First-principles data

r2SCAN meta-GGA predicts that TiTaAl4 (space group P2/m) has a theoretical band gap of 0.00 eV. RPBE predicts that a Bi_S center in hexagonal CdS (1 out of 18) (remark: doubtful) has a theoretical widest gap near the Fermi level of 0.408 eV. Experimentally, undoped CdS (P63mc) has a band gap of 2.58 eV (at 1.3 K). HSE03 gives a Sb_S center in a sheet of molybdenum sulfide (MoS2) (4.17% Sb-doped) a net spin moment of the cell of 1 μB and a largest spin moment on one atom of 0.163 μB. DFT (PBEsol) gives an Al_i^{0} center in manganese zinc aluminum telluride (MnZnAl4Te8) (space group P1) (28-atom supercell) a largest shift of a host atom of 0.371 Å.